Simulation summary

FeB-type HfSi, Nb dopant on a Hf site, substituted fraction x = 1/16; PET-OMat-S (machine-learned potential); substitution energy E_sub: 0.4 eV
Ta2NbC3 (P-3m1), (10-10) surface, 13.7 Å film; r2SCAN meta-GGA; work function φ: 4.2 eV
Sb2SeTe2 (Cm), sheet, 2 layers; rev-vdW-DF2 (remark: doubtful); valence band maximum below the vacuum level: 5.3 eV
Bi2SSe2 (R-3m), 2D form, 1 ML; SevenNet-l3i5+D3(BJ) (machine-learned potential); cleavage energy Ecl: 0.4 J/m2
Al3N4Y (Cm), (010) surface, 8.2 Å slab; HSE06@PBE; calculated VBM–CBM gap: 3.0 eV
TaC (P63mc), (10-10) surface, 14.7 Å film; DFT (PBEsol); work function φ: 4.8 eV [experiment: TaC (Fm-3m): work function 3.7 eV (vacuum work function)]
LaO6PPb2 (Fm-3m); DFT (PBEsol); mass density: 8.572 g/cm3; mean nearest-neighbour distance: 2.011 Å; cell length a: 8.078 Å; average bond length from Pb to its 12 closest atoms: 2.872 Å
Ba2SrTi3O9 (P-3m1); HSE06 hybrid DFT (remark: doubtful: it includes the strain energy of another functional's geometry); mixing energy relative to BaTiO3 and SrTiO3 in the Pm-3m structure: 4.218 meV per atom
AlAs4BGa2 (P3m1); PET-MAD-S 1.6 (machine-learned potential); average volume per atom: 21 Å³ per atom
MoSi2-type Ti2Zn (I4/mmm), (001) surface, 10.7 Å film; DFT (PBE) (remark: doubtful: it includes the strain energy of another functional's geometry); surface formation energy: 2.3 J/m2
MnP-type GePd (Pnma), neutral vacancy on the Ge sublattice, calculated in a cell of 32 atoms; r2SCAN meta-GGA; average DOS within approximately ±0.4 eV of the Fermi level: 0.282 states/eV per atom
Ru2VY (P4/mmm), (110) surface, 4.4 Å slab; DFT (PBEsol); mean nearest-neighbour distance: 2.474 Å; slab thickness between the outermost nuclei: 2.719 Å; closest atom–atom distance: 2.315 Å
GeSe2 (I-42d); RPBE; calculated width of the largest electronic gap close to EF: 1.704 eV; calculated energy of the lowest unoccupied state relative to the highest occupied state: 1.704 eV [experiment: GeSe2 (amorphous): optical gap 2.2 eV (optical absorption)]
AgCdIn (Fmmm); SevenNet-l3i5 (machine-learned potential); modulus of rigidity (Hill average): 6.85 GPa; aggregate Young's modulus Y (VRH): 19.56 GPa; Hill-averaged Poisson ratio: 0.427; longitudinal wave velocity of the polycrystalline aggregate: 2.555 km s⁻¹; transverse wave speed cT in a polycrystalline solid: 0.912 km s⁻¹; Debye temperature from elastic constants: 109.2 K
AlAs2AuLi2 (R3m), (11-20) surface, 4.3 Å slab; RPBE; valence band maximum below the vacuum level: 4.4 eV
CuLiS8Ti4 (F-43m); DFT (PBEsol); mixing energy relative to LiTi2S4 and CuTi2S4 in the Fd-3m structure: 3.008 meV per atom
LuThAl6 (P-6m2), (11-20) surface, 15.7 Å film; DFT (PBEsol); work function φ: 3.8 eV
C14GeSi (Imm2); GFN1-xTB (tight binding); effective mass of electrons: 0.67 m0
Mn2HgS3 (Imm2), (100) surface, 4.1 Å film; DFT (PBE); surface formation energy: 0.3 J/m2
LiAg2 (P-3m1), (0001) surface, 20.5 Å film; DFT (PBEsol); average DOS within approximately ±0.2 eV of the Fermi level: 0.284 states/eV per atom
AgCl (P6_3mc), (10-10) surface, 3.6 Å slab; DFT (PBEsol); mean nearest-neighbour distance: 2.456 Å; slab thickness between the outermost nuclei: 1.720 Å; closest atom–atom distance: 2.456 Å
O8SiSn2Ti (P3m1); rigid-ion Morse (force field); average volume per atom: 24 Å³ per atom
GePt4Si (C2/m), neutral Pt-on-Ge antisite, calculated in a cell of 24 atoms; r2SCAN meta-GGA; average DOS within approximately ±0.4 eV of the Fermi level: 0.384 states/eV per atom
AlAsO4 (I-4); DFT-LDA; effective mass of electrons: 0.62 m0
H4KNaPd (I-4m2); DFT (PBEsol); bulk modulus B: 19 GPa
rock salt CHf; PBE+rVV10L; average volume per atom: 12 Å³ per atom
HfO4Ti (C2/m); MACE-MPA-0 (machine-learned potential); average volume per atom: 13 Å³ per atom
Au3Pt5 (I4/mmm), Ag dopant on an Au site (next to 4 Au and 8 Pt), substituted fraction x = 1/12; RPBE (remark: doubtful: it includes the strain energy of another functional's geometry); substitution energy E_sub: -0.2 eV
BiInSb6Te12 (Pm); PBE+D3; average volume per atom: 33 Å³ per atom
cubic CsF3Pb; PET-MAD-S 1.6+D3(BJ) (machine-learned potential); average volume per atom: 22 Å³ per atom [experiment: volume 21.77 Å³/atom (diffraction)]
1T-SnSe2 (P-3m1), sheet, 2 layers; HSE06@PBE; calculated minimum direct band gap: 1.548 eV [experiment: bulk SnSe2 (CdI2 type (C6), P-3m1): smallest direct gap 1.62 eV (direct transition, optical absorption)]
Mo2SSe6TeW2 (P3m1); PET-OMAD-S+D3(BJ) (machine-learned potential); bulk modulus B: 74 GPa